| Compound | Space group | System | Functional | Remark | Calculated bandgap energy [eV] | experimental value |
|---|---|---|---|---|---|---|
| hafnium zirconate | P-4m2, No. 115 | +2.25% [001]/[110] shear strain | GW (G₀W₀@PBE) | - | 5.90 | - |
| gadolinium oxide bromide | P4/nmm, No. 129 | under biaxial strain of -1% in the (001) plane | HSE06 | - | 5.49 | - |
| GeBiSbTe4 | R3m, No. 160 | - | rev-vdW-DF2 | doubtful: the gap is so narrow that the bands may be crossed or inverted | 0.02 | GeBiSbTe4 (trigonal, R-3m): band gap 0.2 eV |
| MoSSe | - | sheet | HSE06 | - | 2.08 | - |
| α-GeTe | R3m | +0.8% biaxial strain in the (11-20) plane | WC | - | 0.35 | unstrained GeTe (distorted rock salt, R3m): band gap 0.6 eV |
| InAlN2 | P3m1 | +3% uniaxial strain along [0001] | PBEsol | doubtful: the gap is so narrow that the bands may be crossed or inverted | 0.10 | Al0.5In0.5N (alloy, wurtzite, P63mc): optical gap 2.56 eV (film, sputtered on sapphire, degenerate n-type 10^20-10^21 cm-3, Burstein-Moss shifted) |
| W4S5Se3 | Cm | -0.5% uniaxial strain along [001] | PBEsol | - | 0.81 | - |
| Li4BaSe2I2 | P4/mmm, No. 123 | - | PBEsol | - | 1.34 | - |